Computed values

According to HSE06, LaAlF6 (lanthanum aluminum fluoride) (Fm-3m, No. 225) (+1% uniaxial strain along [110]) has a theoretical band gap of 9.26 eV.
At the LDA (VWN) level, Ti2SSeTe2 (R3m, No. 160) (remark: doubtful: the gap is so narrow that the bands may be crossed or inverted) shows a theoretical band gap of 0.08 eV.
At the PBEsol level, CoPd2 intermetallic (Cmcm, No. 63) shows a theoretical band gap of 0.00 eV.
According to evGW@r2SCAN, Pb3SrTa2S9 (lead strontium tantalum sulfide) (P-3m1, No. 164) has a theoretical band gap of 1.60 eV.
According to HSEsol, MgCr5Te8 (magnesium chromium telluride) (F-43m, No. 216) has a theoretical band gap of 0.00 eV.
According to HSE06, Zn4GeSTe4 (I4mm) has a theoretical band gap of 0.00 eV.
At the v2-sregTM level, V2Te9 (vanadium telluride) (C2/c, No. 15) shows a theoretical band gap of 0.25 eV.
According to HSE06, Sr2CaSe3 (strontium calcium selenide) (Cmcm, No. 63) (+2.25% shear strain between [001] and [010]) has a theoretical band gap of 2.63 eV.
According to PBEsol+SOC, CoPtFe6 intermetallic (P-6m2, No. 187) (remark: not the ground state) has a theoretical band gap of 0.00 eV.
According to HSE12s+SOC, C6H8Cl2N2Pd (P2/c) has a theoretical band gap of 3.47 eV.
According to PBEsol+SOC, Mg2MnAs2O8 (P-1) has a theoretical band gap of 0.74 eV.
At the rVV10 level, C26H16 (P-1) (at 1.5 GPa) (remark: doubtful: the cell isn't fully relaxed) shows a theoretical band gap of 0.00 eV. Experiment gives C26H16 (P-1) at ambient pressure an optical gap of 1.4 eV (lowest singlet exciton).